DFT results

formula  symmetry  system  functional  result  observed
TiO2  -  (100) thin film, about 14 Å thick, with S for the outermost O  DFT (PBE)  electron affinity 6.1 eV  -
MnCl2  C2/m  chlorine-site selenium, 1 in 24  rVV10  lattice constant a 6.388 Å; lattice constant b 3.677 Å; lattice constant c 6.199 Å; mean distance from the doped site to its 3 nearest neighbours 2.506 Å; change in volume per atom -0.126 %  -
2H-WS2  -  two-dimensional (2D) nanosheet, 2 layers  DFT (LDA)  computed band gap 1.4 eV  WS2 (monolayer 1H, P63/mmc): optical gap 2.1 eV (monolayer, 78 K, photoluminescence)
ZB InP  -  -  PBE0@PBE  computed band gap 2.2 eV  band gap 1.34 eV (zincblende, 300 K, direct)